DFT results

## ordered Ta0.5Nb0.5W (P2/m, #10), +1.5% strain applied along the [010] axis
PBE results
cell volume per atom: 17.0 Å³ per atom

## indium gallium oxide (InGaO3) (Cm, #8), +1.2% equibiaxial strain in (001)
PBEsol results
remark: doubtful
directionally averaged hole effective mass (harmonic mean): 3.735 m0

## strontium lead hafnium oxide (SrPbHf2O6) (Pmm2, #25)
PBE+U results
remark: doubtful
average electron effective mass: 1.08 m0

## Bi2SeTe2, 2D form
PBE results
E_f: -0.30 eV per atom

## copper iron vanadium oxide (CuFeV4O12) (P-1, #2), under uniaxial strain of +1% in the [100] direction, other dimensions fixed
LDA results
net spin moment: 0.28 μB/atom

## ordered Ge2.5Si0.5N4 (I-4, #82)
PBE+D3 results
average electron effective mass: 0.24 m0

## CdCr2Se4 spinel
PBE results
cell volume per atom: 22.9 Å³ per atom
experimental value: volume 22.07 Å³/atom (diffraction)

## tin oxide (SnO2) (P3_121, #152)
PBEsol results
cell volume per atom: 16.5 Å³ per atom
experimental value: SnO2 (P42/mnm): volume 11.92 Å³/atom (diffraction)

## Cd2ZnSSe2 (I-4m2)
Stillinger-Weber (force field) results
C44: 34.86 GPa
VRH Poisson's ratio: 0.267
polycrystalline P-wave velocity: 4.423 km/s
vt (polycrystal): 2.492 km/s
Debye temperature ΘD from the average sound velocity: 282.2 K

## ordered W0.5Mo0.5Al5 (P312, #149), -0.75% strain applied along the [1-100] axis
LDA results
mean density of states in a window of roughly ±0.4 eV centred on EF: 0.180 states/eV per atom
strain energy per atom: 0.651 meV/atom
uniaxial normal stress (compression negative): -1.856 GPa

## Cd4S3Te (P3m1), -3.6% biaxial strain in the (0001) plane
Stillinger-Weber (force field) results
remark: without LO-TO splitting
highest Γ-point phonon frequency: 385 cm⁻¹

## Li2BiAsO6 (P4/m, #83)
MACE-MPA-0 (machine-learned potential) results
lowest Γ-point phonon frequency excluding acoustic modes (imaginary reported as negative): -264.9 cm⁻¹

## tantalum tungsten carbide (TaW4C5) (P-6m2, #187)
PBEsol results
density: 15.44 g/cm^3
mean nearest-neighbour distance: 2.190 angstrom
a: 2.922 angstrom
unit-cell edge length c: 14.20 angstrom
average distance from the Ta site to its 6 nearest neighbors: 2.254 angstrom

## cadmium zinc telluride (CdZn5Te6) (C222, #21)
LDA results
directionally averaged hole effective mass (harmonic mean): 0.231 m0
Hill-averaged shear modulus GH: 28.47 GPa
Hill-averaged Young's modulus: 73.62 GPa
VRH Poisson's ratio: 0.293
polycrystalline P-wave velocity: 3.825 km/s

## AlBP2 (P3m1), +2% biaxial strain in the (0001) plane
SCAN results
average electron effective mass: 0.40 m0

## intermetallic CoAl7 (P2/m, #10), +1.5% equibiaxial strain in (001)
EAM (force field) results
strain energy per atom: 3.620 meV/atom
average in-plane normal stress (+ tensile, − compressive): 2.314 GPa

## alpha-MnS (Fm-3m)
MACE-MPA-0 (machine-learned potential) results
remark: not the ground state
cell volume per atom: 16.8 Å³ per atom
experimental value: volume 17.82 Å³/atom (diffraction)

## Ti3CuAl2 (P2/m), +2% biaxial strain in the (001) plane, other dimensions held
PBE results
mean nearest-neighbour distance: 2.731 angstrom
shortest Ti–neighbor distance in the first coordination shell: 2.742 angstrom
distance from titanium to the furthest atom in its first coordination sphere: 2.918 angstrom

## spinel Mg2VO4, magnetic moments reversed on every other (001) plane
LAK results
remark: doubtful: it includes the strain energy of another functional's geometry
ΔE with respect to the FM-initialized state: 34.83 meV per V atom

## B6Sb5N (P31m, #157)
PBE results
directionally averaged hole effective mass (harmonic mean): 0.327 m0

## PdPtTe2 (C2/m)
PBE+D3(BJ) results
mean density of states in a window of roughly ±0.2 eV centred on EF: 0.519 states/eV per atom

## ordered Ga0.75Al0.25N (Cm, #8), -1.5% strain applied along the [001] axis
SevenNet-0 (machine-learned potential) results
cell volume per atom: 11.4 Å³ per atom

## CoPdNi2Ge4 (Pm), -1.5% uniaxial strain along [100]
PBEsol results
mean density of states in a window of roughly ±0.2 eV centred on EF: 0.322 states/eV per atom
strain energy per atom: 0.958 meV/atom
uniaxial normal stress (compression negative): -1.266 GPa

## S-phase MgCuAl2
PBE results
cell volume per atom: 16.7 Å³ per atom
experimental value: volume 16.55 Å³/atom (diffraction)